Simulation summary

[TPSS] Mn2AsCl (space group P4mm) (remark: doubtful: it includes the strain energy of another functional's geometry): formation energy from the elements = -0.18 eV/atom
[PBE] calcite-type nickel carbonate, ferromagnetic order: largest atomic spin magnetic moment = 1.618 μB [experimental value: NiCO3 (R-3c): ordered moment = 1.9 μB (for Ni, at 4.5 K, by neutron diffraction, on a powder)]
[PET-OMat-S (machine-learned potential)] WSi2 (tungsten disilicide) (space group Fm-3m): formation energy from the elements = 0.52 eV/atom [experimental value: WSi2 (I4/mmm): formation enthalpy = -22.2 kcal/mol (298 K)]
[r2SCAN] Cr2WMoN4 (space group P3m1) (remark: doubtful: it includes the strain energy of another functional's geometry): formation energy from the elements = -0.44 eV/atom
[r2SCAN] Mg5Zn2O7 (space group C2/m), +3% uniaxial strain along [010] (remark: without LO-TO splitting): maximum zone-center phonon frequency (no LO-TO splitting) = 599 cm^-1
[MACE-MPA-0 (machine-learned potential)] Cd2Zn2S3Te (space group P3m1): B0 = 46 GPa
[MACE-MPA-0 (machine-learned potential)] Pb2ZrTiO6 (PZT 50/50) (space group P4/mmm): lowest zone-center optical phonon frequency (negative if imaginary) = -214.4 cm^-1
[SevenNet-0+D3(BJ) (machine-learned potential)] Mg2GeHfO6 (space group R3): V/N = 10.7 Å³/atom
[LDA] HfGe2SiO8 (space group Cmm2): calculated bandgap = 2.11 eV
[rVV10] MoSTe (space group R3m), uniaxial [1-100] strain of +1% (remark: without LO-TO splitting): maximum zone-center phonon frequency (no LO-TO splitting) = 388 cm^-1
[r²SCAN0] rutile iron(II) fluoride, uniaxial [001] strain of -0.5%: total magnetic moment per atom = 0.00 Bohr magnetons per atom [experimental value: FeF2 (amorphous): saturation moment per atom = 1.3 μB (film, approximate; saturated at high field, below 21 K, magnetization)]
[r²SCAN+rVV10] In2AsN (space group P-4m2), (001) plane strained biaxially by -3%: V/N = 20.7 Å³/atom
[RPBE] WMoS4, two-dimensional (2D) nanosheet, biaxial in-plane strain ε = -0.75%: CBM depth below vacuum = 3.82 eV
[r2SCAN] Pt2GeSi (space group Pmn2_1) (remark: doubtful: it includes the strain energy of another functional's geometry): formation energy from the elements = -0.57 eV/atom
[rev-vdW-DF2] InBN2 (space group P-6m2): formation energy from the elements = 1.05 eV/atom
[PBE] Au4In7Bi (space group Amm2), (100) plane strained biaxially by +0.8%: DOS near EF (about ±0.4 eV) = 0.356 states/eV per atom, average in-plane stress (tensile positive) = 0.708 GPa
[PBE] Hf2Nb (space group P-3m1): V/N = 21.3 Å³/atom
[WC] Ru5NiGe3Si3 (space group Imm2): DOS near EF (about ±0.4 eV) = 0.430 states/eV per atom
[PBEsol] HfTiZr2O8 (space group P-42m), uniaxially strained by +3% along [001], zero transverse strain (remark: doubtful): directionally averaged hole effective mass (harmonic mean) = 2.719 m₀
[HSE06] Sc2Ge2Te5 (space group P-3m1), (10-10) biaxial strain, ε∥ = +1.6%, ε⊥ = 0: calculated lowest direct bandgap = 1.137 eV
[PBE+D3(BJ)] Mg2CdPb (space group F-43m): formation energy from the elements = 0.04 eV/atom
[PBE0@PBE] InAlO3 (space group Cm), (010) plane strained biaxially by +2%: calculated lowest direct bandgap = 4.033 eV
[PET-OMat-S (machine-learned potential)] WMnZn (space group Ama2): V/N = 13.4 Å³/atom
[r²SCAN+SOC] CuInTe2 (space group R-3m): formation energy from the elements = -0.17 eV/atom [experimental value: CuInTe2 (I-42d): formation enthalpy = -107.1 kJ/mol]
[optB88-vdW] Cd10SSe9 (space group Cm), +3% shear strain between [010] and [100]: average electron effective mass = 0.06 m₀
[r²SCAN+D3(BJ)] SnSiGe2O8 (space group P2/m), sheared by +1.12% between the [001] and [010] axes (remark: doubtful: the differences between the cells may be largely numerical noise or rounding): directionally averaged hole effective mass (harmonic mean) = 1.480 m₀
[PBE+D3(BJ)] ZrSe2 (zirconium diselenide) (space group P-3m1): B0 = 36 GPa
[SevenNet-l3i5 (machine-learned potential)] Cs2HgPBr6 (space group P4/mmm): V/N = 34.5 Å³/atom
[PBEsol] DyCeFe2Si2 (space group P4mm), (001) plane strained biaxially by +0.5%: DOS near EF (about ±0.2 eV) = 1.756 states/eV per atom, spin polarization ratio near the Fermi energy = -58.88 %, largest atomic spin magnetic moment = 4.694 μB, elastic strain energy = 0.545 meV atom⁻¹, average in-plane stress (tensile positive) = 1.209 GPa
[PBE] SrCo2P3 (space group P2_1/c): V/N = 18.3 Å³/atom
[r2SCAN] CsVSe2O8 (space group P321): largest atomic spin magnetic moment = 1.820 μB
[PET-OMAD-S (machine-learned potential)] hcp Cd (space group P63/mmc), -4.5% biaxial strain in the (0001) plane: lowest zone-center optical phonon frequency (negative if imaginary) = 39.83 cm^-1